trigonal InPd6Y2 (P-3m1) by SevenNet-0 (machine-learned potential) -> lowest optical phonon frequency at Γ (imaginary shown as negative) 51.21 cm^-1
rhombohedral Ge6TiTe8 (R-3) by HSE06 -> calculated direct band gap 1.083 eV
tetragonal Li8Pd (I4/mmm) by LDA -> electronic density of states near the Fermi level (within about 0.2 eV) 0.398 states/eV per atom
hexagonal Au2V (P6/mmm) by MACE-MPA-0 (machine-learned potential) (remark: not the ground state) -> volume 16.8 Å^3/atom [lab value: Au2V (Cmcm): volume 15.93 Å³/atom (diffraction)]
hexagonal PbCoFe (P6_3/mmc) by r²SCAN -> electronic density of states near the Fermi level (within about 0.2 eV) 0.540 states/eV per atom, spin polarization near the Fermi level -41.84 %, largest single-site spin moment (m_max) 3.051 μ_B
orthorhombic Zn3Co2Mn (Cmmm), under biaxial strain of +1% in the (001) plane by MS0 -> electronic density of states near the Fermi level (within about 0.2 eV) 0.497 states/eV per atom, spin polarization near the Fermi level -47.60 %, largest single-site spin moment (m_max) 3.485 μ_B
orthorhombic ordered K0.25Rb0.75I (Cmmm) by r²SCAN -> lowest optical phonon frequency at Γ (imaginary shown as negative) 25.67 cm^-1
θ-TaN (P-6m2), -2.4% biaxial strain in the (10-10) plane by HSE06 -> electronic density of states near the Fermi level (within about 0.2 eV) 0.013 states/eV per atom, energy relative to the unstrained structure 35.41 meV/atom, mean biaxial stress (tension positive) -23.15 GPa